Computed values

1. Ti5Mn4Co [P4/mmm]: r2SCAN meta-GGA (remark: doubtful) ΔE_f -0.21 eV/atom
2. Hf4AuGeN2 (11-20) [P-6m2], 6.4 Å thin film: HSE06 hybrid DFT calculated energy gap 0.00 eV
3. ordered Mg0.125Zn0.875O [Cm]: rev-vdW-DF2 calculated maximum gap around the Fermi energy 1.042 eV, calculated occupied-unoccupied gap 1.042 eV
4. Cu2ZnGa2Se5 [Cm]: DFT-LDA calculated energy gap 0.00 eV
5. Mn2FeAl [F-43m], neutral Mn_Fe center, calculated in a cell of 32 atoms: BEEF-vdW density of states N(E) averaged over approximately E_F ± 0.4 eV 1.227 states/eV per atom, spin polarization near the Fermi level 16.10 %
6. wolframite-type GaTaO4, P_O center (next to 1 Ga and 2 Ta), substitution level 1/16: HISS calculated maximum gap around the Fermi energy 1.738 eV, calculated occupied-unoccupied gap 1.553 eV, total magnetic moment per cell 1 Bohr magnetons, largest on-site spin moment 0.193 Bohr magnetons [experimental value: undoped GaTaO4 (P2/c): band gap 4.61 eV (powder, diffuse reflectance)]
7. TaTiV3W [R3m]: HSE06 hybrid DFT density of states N(E) averaged over approximately E_F ± 0.4 eV 1.085 states/eV per atom, Ta2V3W–Ti2V3W mixing energy (R-3m endmembers as reference) 6.106 meV atom⁻¹
8. Hf5Pd3 (110) [P4/mmm], 6.9 Å thin film: DFT (PBEsol) surface energy 1.95 J/m^2
9. ordered Ta0.75Nb0.25P [Imm2]: DFT-LDA density of states N(E) averaged over approximately E_F ± 0.2 eV 0.183 states/eV per atom
10. rhombohedral YOCl, Br_Cl center, substitution level 1/8: rVV10 substitutional energy 0.48 eV
11. YWN3 (100) [Ama2], 5.6 Å thin film: DFT (PBEsol) surface energy 1.55 J/m^2
12. PdAl6Ge2 [P31m]: r2SCAN meta-GGA density of states N(E) averaged over approximately E_F ± 0.4 eV 0.297 states/eV per atom